Calculated properties

FeCoP4 (space group P2/m, no. 10), neutral phosphorus vacancy (next to 1 Co, 2 Fe and 1 P), 24-atom cell, from the pure elements by WC (remark: doubtful: it includes the strain energy of another functional's geometry) => formation energy 3.4 eV
Fe3Ir3Co8 (space group Cmmm, no. 65) by r2SCAN+rVV10 (remark: doubtful: it includes the strain energy of another functional's geometry) => heat of formation 0.0 eV/atom
Pt (space group Fm-3m), (110) surface, 9.7 Å film by r2SCAN+SOC => DOS near EF (about ±0.2 eV) 1.626 states/eV per atom
MoO3-II (space group P21/m, no. 11), substitutional tellurium impurity at the molybdenum site, 1 in 8 by HSE06 => computed width of the largest electronic gap close to EF 2.675 eV, computed highest occupied to lowest unoccupied eigenvalue gap 2.675 eV; vs lab value: undoped MoO3 (Pnma): band gap 2.8 eV (powder, diffuse reflectance)
WCr3(110) slab (space group Fm-3m, no. 225), 6.2 Å film by PBEsol+SOC (remark: doubtful) => γ_surf 3.5 J/m²
Ga2SnI6 (space group R3, no. 146), two-dimensional (2D) nanosheet, 4 layers by HSE06+D3 => computed E_gap 2.7 eV
HgZn4S3Te2 (space group Cm), (010) surface, 6.1 Å film by HISS (remark: doubtful: it includes the strain energy of another functional's geometry) => γ_surf 0.3 J/m²
InCr4NiSe8 (space group F-43m), neutral In interstitial, 28-atom cell by PBEsol+DMFT => highest long-lived on-site d-electron moment in the paramagnetic (PM) phase 3.403 Bohr magnetons, largest instantaneous d-electron local moment 3.610 Bohr magnetons
PtSi2 (space group Pnnm, no. 58) by PBEsol => volume per atom 16 Å³/atom
SrPdSb (space group I41md, no. 109) by r²SCAN => heat of formation -1.0 eV/atom
Hf4NiGe (space group I422, no. 97), neutral hafnium antisite on the nickel site, 24-atom cell, from the pure elements by LDA (remark: doubtful: it includes the strain energy of another functional's geometry) => formation energy 1.3 eV
ordered Hf0.75Ti0.25S0.75Se1.25 (space group Pm, no. 6), two-dimensional (2D) nanosheet, 1 layer by r2SCAN+rVV10 => ionization potential (IP) 5.9 eV
Sr5CaSSe3Te2 (space group Cm, no. 8) by SG4 => heat of formation -1.9 eV/atom
Nb2W5 (space group R-3m, no. 166) by PBEsol (remark: without LO-TO splitting) => highest phonon wavenumber at q = 0 (without LO–TO splitting) 245 cm-1
Ni3AgAl4 (space group P4/mmm) by PBEsol (remark: without LO-TO splitting) => highest phonon wavenumber at q = 0 (without LO–TO splitting) 369 cm-1
ZrTa4Nb3N8 (space group P3m1, no. 156) by PET-OMat-S (machine-learned potential) => B0 325 GPa
Zr2In9 (space group P-3, no. 147), neutral zirconium vacancy, 33-atom cell, In-rich by PET-OMat-S (machine-learned potential) => formation energy 0.6 eV
Cu2Cr3TaS8 (space group P2/m, no. 10), substitutional titanium impurity at the chromium site (site 2 of 2), 1 in 6 by PBEsol+DMFT (remark: not the ground state) => highest long-lived on-site d-electron moment in the paramagnetic (PM) phase 2.875 Bohr magnetons, largest instantaneous d-electron local moment 3.156 Bohr magnetons
Ca5Ga(110) slab (space group P4/mmm, no. 123), 10.6 Å film by r²SCAN => vacuum work function 2.9 eV
ZrWO4 (space group I41/amd, no. 141), neutral neon in an interstitial position, 24-atom cell by PBEsol => DOS near EF (about ±0.4 eV) 0.617 states/eV per atom
HfTi2GeO8 (space group Immm, no. 71) by PBEsol => volume per atom 11 Å³/atom
Ni3Sn (space group P63/mmc) by optB88-vdW (remark: doubtful: the average over energy may be far from the value at the Fermi level itself, and can even change the other way) => DOS near EF (about ±0.4 eV) 0.812 states/eV per atom
ordered CdS0.2Se0.8 (space group I-4m2, no. 119), substitutional bismuth impurity at the cadmium site (site 2 of 3), 1 in 15 by r²SCAN => computed width of the largest electronic gap close to EF 1.282 eV, computed highest occupied to lowest unoccupied eigenvalue gap 0.000 eV
La4Po3Te (space group Pm-3m, no. 221) by LAK (remark: doubtful: it includes the strain energy of another functional's geometry) => mixing enthalpy with respect to Fm-3m LaPo and Fm-3m LaTe 6.023 meV atom⁻¹